First-principles data

r2SCAN with independent particles and HSE06's gap, where absorption reaches 1 per μm run on Na2In2SiS6 [Cc], on the r2SCAN structure finished: computed E_g,opt = 3.64 eV; vs observed: band gap 3.27 eV (monoclinic)
r2SCAN with independent particles and HSE06's gap, where absorption reaches 1 per μm run on defect chalcopyrite CdGa2S4 [I-4], on the r2SCAN structure finished: computed E_g,opt = 3.33 eV; vs observed: band gap 3.44 eV (defect chalcopyrite, 298 K)
r2SCAN with independent particles and HSE06's gap, where absorption reaches 1 per μm run on defect chalcopyrite ZnGa2S4 [I-4, no. 82], at the r²SCAN equilibrium geometry finished: computed E_g,opt = 3.57 eV
r2SCAN with independent particles and HSE06's gap, where absorption reaches 1 per μm run on orthorhombic Ba4B11O20F [Cmc2_1, no. 36], at the r²SCAN equilibrium geometry finished: computed E_g,opt = 7.07 eV
r2SCAN with independent particles and G0W0's gap, where absorption reaches 1 per μm run on monoclinic MgGa2S4 [C2/c, no. 15], at the r²SCAN equilibrium geometry finished: computed E_g,opt = 4.06 eV
r2SCAN+rVV10 with independent particles and HSE06's gap, where absorption reaches 1 per μm run on alpha-InCl [P213], on the r2SCAN+rVV10 structure finished: computed E_g,opt = 2.62 eV
r2SCAN+U with independent particles and HSE06's gap, where absorption reaches 1 per μm run on cubic perovskite RbCoF3, geometry: r2SCAN+U finished: computed E_g,opt = 6.24 eV
G0W0 and the Wannier-Mott model, for the lowest exciton, which may be dark or indirect run on diamond cubic Si [Fd-3m], on the r2SCAN structure (remark: estimated for the indirect exciton, with the direct one at 3.38 eV, and with the binding by the Wannier–Mott model) finished: computed E_g,opt = 1.32 eV; vs observed: band gap 1.1 eV (crystalline)
r2SCAN+rVV10 with independent particles and HSE06's gap, where absorption reaches 1 per μm run on orthorhombic K2CuNbS4 [Fddd, no. 70], structure from r2SCAN with the rVV10 vdW correction (remark: by direct transitions alone, 0.27 eV above the indirect gap) finished: computed E_g,opt = 3.26 eV
G0W0 and the Wannier-Mott model, for the lowest exciton, which may be dark or indirect run on jalpaite (Ag3CuS2), at the r²SCAN equilibrium geometry (remark: with the binding by the Wannier–Mott model) finished: computed E_g,opt = 0.89 eV; vs observed: band gap 1.05 eV (room-temperature tetragonal, powder, 300 K, diffuse reflectance)
r2SCAN+rVV10 with independent particles and HSE06's gap, where absorption reaches 1 per μm run on rhombohedral CsGeBr3, structure from r2SCAN with the rVV10 vdW correction finished: computed E_g,opt = 1.64 eV
r2SCAN with independent particles and HSE06's gap, where absorption reaches 1 per μm run on tetragonal InPS4 [I-4, no. 82], at the r²SCAN equilibrium geometry (remark: by direct transitions alone, 0.15 eV above the indirect gap) finished: computed E_g,opt = 3.65 eV; vs observed: band gap 3.44 eV